DFT results

compound; symmetry; functional; logarithmic derivative of the magnetic moment with respect to volume; bulk modulus [GPa]; observed
tetragonal LaMg5Sc4; #123; r²SCAN; 1.27; 46.3; -
orthorhombic P2Sc3; #62; r²SCAN; -1.21; 99.3; -
Eu4Ir; I41/amd; r²SCAN; -0.04; 25.6; -
SrAgPdF6; P-31c; r²SCAN; -0.20; 31.9; -
monoclinic GaN2Sr6; #12; r2SCAN+rVV10; 0.19; 30.7; -
tetragonal AsMn2; #129; r²SCAN; 0.63; 74.1; -
monoclinic Cu2IrO5; #15; r²SCAN; -0.94; 149; -
orthorhombic CrV11; #65; r²SCAN; 9.78; 146; -
VO2(B); C2/m; r2SCAN+U; 0.38; 174; VO2 (C2/m): bulk modulus = 129.1 GPa (nanostructure, X-ray diffraction in a diamond anvil cell)
cubic GaMg6O8; #225; r²SCAN; 0.17; 147; -
MnRhPt2; P4/mmm; r²SCAN; 0.60; 223; -
CaFeBN; P4/nmm; r²SCAN; 1.04; 122; -
rhombohedral Fe9Mo2Sc; #166; r²SCAN; 0.97; 166; -
orthorhombic CoNi; #51; r²SCAN; 0.45; 224; -
delta-H2Ti; #225; r²SCAN; 4.15; 148; H2Ti (phase not stated): bulk modulus = 142 GPa
monoclinic Fe3Ir2Rh4; #12; r²SCAN; 0.76; 242; -
tetragonal As4CaFe4Rb; #123; r²SCAN; 0.47; 45.7; -
WCrP2; Pmc21; r²SCAN; 3.49; 147; -
Sc5In4Ga; P4/mmm; r²SCAN; 0.61; 73.7; -
orthorhombic AsCoNb; #62; r²SCAN; 2.09; 212; -
C4H8CuN2O6; P21/c; r2SCAN+rVV10; -0.03; 17.0; -
orthorhombic EuIn4Pd; #63; r²SCAN; 0.02; 60.4; -
tetragonal AgLa6Pd; #139; r²SCAN; 1.08; 35.1; -
hexagonal Co2Sn3Ti3; #189; r²SCAN; 2.04; 118; -
tetragonal Al5Fe10Ga; #97; r²SCAN; 0.71; 138; -
CuMn2F9; P-3m1; r2SCAN+U; 0.20; 111; -
tetragonal As4Ca2Co3; #115; r²SCAN; 2.20; 88.4; -
Sc4Co2Ag; R-3m; r²SCAN; 4.20; 76.6; -
Sr3AlTi2O9; P-3m1; r²SCAN; 1.13; 180; -
tetragonal CoRh6Ru; #123; r²SCAN; 0.83; 271; -
tetragonal FeIn5Ti; #123; r²SCAN; 6.90; 67.4; -
orthorhombic Al2CoSc8; #71; r²SCAN; 3.07; 67.1; -